Simulation summary

Experiment gives TbO2 (Fm-3m) a volume of 11.81 Å³/atom (diffraction). With revPBE, we obtain for fluorite TbO₂ (4f states included as valence states) a volume of 12.8 Å³ per atom.

Experiment gives Si (Fd-3m) a highest zone-centre phonon of 520 cm⁻¹ (diamond cubic, single crystal, micro-Raman). Calculations on diamond cubic Si [Fd-3m, no. 227] with MS2 (remark: without LO-TO splitting) yield a top zone-centre optical mode of 536 cm-1.

Measurements on LaSi2 (I41/amd) find a band gap of 0 eV (a metal, no gap). Calculations on alpha-ThSi2-type LaSi₂ with HSE06+D3 yield a computed bandgap of 0.00 eV.

When TaV2 (Fd-3m) is measured, a = 7.16 Å (diffraction). With HSE06+D3, we obtain for C15 TaV₂ a cell length a of 6.962 Å.